First-principles data

r2SCAN+rVV10 predicts that monoclinic KEuPSe<sub>4</sub> (P2<sub>1</sub>/m, No. 11) has a density ρ of 4.48 g/cm3, an E<sub>compound</sub> − E<sub>competing</sub> phases of 13 meV/atom, an energy of cohesion of 3.68 eV/atom and a DOS at the Fermi level of 0.14 per eV per atom.
r²SCAN gives layered LiTiO2 (R-3m) (no spin) a density ρ of 4.02 g/cm3, an energy of cohesion of 5.82 eV/atom and a DOS at the Fermi level of 0.413 per eV per atom. In the lab, LiTiO2 (Fm-3m) shows a density of 3.8 g/cm³ (powder, cubic, disordered Li and Ti).
r²SCAN predicts that layered double perovskite BaLaCo<sub>2</sub>O<sub>6</sub> has an enthalpy of formation of -2.22 eV/atom.
r2SCAN+U gives trigonal Ni<sub>2</sub>FeO<sub>6</sub> (P-31m, No. 162) a largest atomic magnetic moment of 1.91 μ_B, a magnetization of 0.00 T and an energy of the lowest non-ferromagnetic order relative to the ferromagnetic state of -2.2 meV per magnetic atom.
r²SCAN gives monoclinic Co<sub>4</sub>SiP<sub>3</sub> (Pm, No. 6) an enthalpy of formation of -0.52 eV/atom.
r²SCAN gives Ta2V3B4 (Immm) a net spin moment of 0.00 μB/atom.
HSE gives rhombohedral CsLuO<sub>2</sub> (R-3m, No. 166) a net spin moment of 0.00 μB/atom.
r²SCAN predicts that cubic LiGd<sub>2</sub>Os (Fm-3m, No. 225) has a V/N of 21.2 Å³/atom.
r²SCAN gives orthorhombic LiMnP (Imma, No. 74) a density ρ of 3.18 g/cm3, an E<sub>compound</sub> − E<sub>competing</sub> phases of 16 meV/atom and an energy of cohesion of 3.48 eV/atom. When LiMnP (LiMnP type, P4/nmm) is measured, the density is 3.05 g/cm³ (measured density).
r²SCAN gives hexagonal Ti<sub>5</sub>Si<sub>3</sub>C (P6<sub>3</sub>/mcm, No. 193) a density ρ of 4.50 g/cm3, an E<sub>compound</sub> − E<sub>competing</sub> phases of -12 meV/atom, an energy of cohesion of 5.87 eV/atom and a DOS at the Fermi level of 0.56 per eV per atom.
GGA-PBE gives tetragonal RbZn<sub>4</sub>P<sub>3</sub> (P4/mmm, No. 123) a V/N of 21.2 Å³/atom. In the lab, RbZn4P3 (P4/mmm) shows a volume of 20.74 Å³/atom (200 K, diffraction).
HSE gives rhombohedral TlCoPt<sub>3</sub>O<sub>8</sub> (R-3m, No. 166) a theoretical minimum direct band gap of 3.36 eV.
r²SCAN predicts that tetragonal CaSc<sub>2</sub>GaC (P4/mmm, No. 123) has a density ρ of 3.52 g/cm3, an E<sub>compound</sub> − E<sub>competing</sub> phases of 194 meV/atom, an energy of cohesion of 4.56 eV/atom and a DOS at the Fermi level of 0.77 per eV per atom.
PBE0 gives orthorhombic RbLiBeF<sub>4</sub> (Pna2<sub>1</sub>, No. 33) a theoretical minimum direct band gap of 9.76 eV, a density ρ of 2.88 g/cm3 and an E<sub>compound</sub> − E<sub>competing</sub> phases of -8 meV/atom.
r2SCAN+rVV10 gives hexagonal K<sub>2</sub>BaCu<sub>3</sub>As<sub>3</sub> (P-62m, No. 189) a shear modulus of 25 GPa and a Young's modulus E of 66 GPa.
HSE predicts that monoclinic Na<sub>2</sub>PO<sub>3</sub> (C2/m, No. 12) has a theoretical electronic band gap of 6.10 eV.
r²SCAN gives cubic Au<sub>2</sub>TiIn (Fm-3m, No. 225) a largest atomic magnetic moment of 0.55 μ_B, a magnetization of 0.00 T, an abs((N_↑ − N_↓)/(N_↑ + N_↓)) at E<sub>F</sub> of 0.0 % and an energy of the lowest non-ferromagnetic order relative to the ferromagnetic state of -8 meV per magnetic atom.
r²SCAN predicts that triclinic Li<sub>7</sub>Cd<sub>4</sub>Al<sub>2</sub>P<sub>7</sub> (P1, No. 1) has a bulk modulus of 60 GPa.
r2SCAN+rVV10 predicts that cubic Cs<sub>2</sub>AuInBr<sub>6</sub> (Fm-3m, No. 225) has an enthalpy of formation of -1.25 eV/atom.
r²SCAN gives tetragonal Na<sub>2</sub>BaVS<sub>4</sub> (P-42<sub>1</sub>c, No. 114) a theoretical electronic band gap of 0.29 eV.
r²SCAN gives orthorhombic LiReO<sub>2</sub>F<sub>4</sub> (C222<sub>1</sub>, No. 20) a density ρ of 4.16 g/cm3, an E<sub>compound</sub> − E<sub>competing</sub> phases of 35 meV/atom and an energy of cohesion of 4.69 eV/atom.
r2SCAN+rVV10 predicts that ThCBr (C2/m) has a net spin moment of 0.00 μB/atom.
HSE predicts that Sr2LaVO6 (Cmc21) has a theoretical minimum direct band gap of 4.18 eV.
r2SCAN with independent particles and HSE06's gap, at 589 nm gives SD-Li<sub>2</sub>PO<sub>2</sub>N (gap: HSE06, wavelength: 589, thickness: 500) a refractive index n (λ = 589 nm) of 1.70 and a Δn at 589 nm of 0.064.